MoAl2 (Pmmn) | HSE06 hybrid DFT | V/N: 15.3 Å³ per atom
Pb5SnS5Se (P3m1), +2.4% biaxial strain in the (0001) plane | GGA-PBEsol | V/N: 26.3 Å³ per atom
Cu2SnS3 (Imm2), +2% biaxial strain in the (001) plane | r2SCAN meta-GGA | V/N: 20.3 Å³ per atom [experiment: unstrained Cu2SnS3 (Cc): volume = 20.06 Å³/atom (293 K, diffraction)]
HfZr3Pd2 (P4mm), at 8 GPa | MS-B86bl | V/N: 18.7 Å³ per atom